Simulation summary

At the HSE06 level, PbLiCl<sub>3</sub> [R3c] shows a theoretical band gap of 4.98 eV.
At the r2SCAN level, NiMoP<sub>8</sub> [P-31c] shows a net magnetic moment of 0.00 μB/atom.
According to HSE06, CaC2O2N2 [R3c] has a theoretical least direct gap of 5.25 eV.
At the r2SCAN level, Fe<sub>6</sub>Dy<sub>3</sub>Ge<sub>5</sub> [Immm] shows a density of 8.49 g/cm³, an energy above competing phases of 67 meV/atom and a states at Fermi level of 0.31 per eV per atom.
According to r2SCAN+U, MgFeTi4O10 [Amm2] has a volume of 11.5 Å³/atom.
At the r2SCAN level, infinite-layer SrCuO2 [P4/mmm] shows a largest atomic moment of 0.46 μB, a magnetisation of 0.00 T and a lead of parallel spins over the best other order of -31 meV per magnetic atom.
At the r2SCAN level, NiTi<sub>3</sub>C [Cmcm] shows a theoretical band gap of 0.00 eV.
In experiments on Al2O3 (R-3c), the volume is 8.50 Å³/atom (diffraction). According to r2SCAN, Al<sub>2</sub>O<sub>3</sub> [Cmc2<sub>1</sub>] has a volume of 13.1 Å³/atom.
According to r2SCAN, the (111) facet of NiNb [Cmcm] (spin-unpolarized) has a work function of 4.42 eV.
At the r2SCAN+DMFT at 600 K with a fixed double counting level, Fe<sub>12</sub>LaB<sub>6</sub> [R-3m] shows a magnetic ions' share of the states at the poorer edge of the gap by DMFT, taken as 0 if there is no gap or a wide band sets it of 0.00 % and a mean lasting moment of the Fe atoms by DMFT of 0.66 μB.
According to r2SCAN, the (001) facet of Ru<sub>2</sub>Si [Pnma] has a work function of 4.62 eV.
According to rev-vdW-DF2, BiTeSe4 [P2/m] has a net magnetic moment of 0.00 μB/atom.
At the HSE06 level, SrPb3S4 [Pm-3m] shows a theoretical least direct gap of 0.90 eV and a theoretical band gap with spin-orbit coupling of 0.39 eV.
When Ir3Si (I4/mcm) is measured, the density is 18.52 g/cm³ (SeTl type). According to r2SCAN, Ir<sub>3</sub>Si [I4/mcm] has a density of 18.32 g/cm³, an energy above competing phases of 28 meV/atom, a cohesive energy of 6.88 eV/atom and a states at Fermi level of 0.58 per eV per atom.
At the r2SCAN level, the (010) surface of Na2Te4O9 [P-1] shows a surface energy of 0.22 J/m2.
At the HSE06 level, CrVMoO7 [P-1] shows a theoretical least direct gap of 3.91 eV, a density of 3.70 g/cm³ and an energy above competing phases of 12 meV/atom.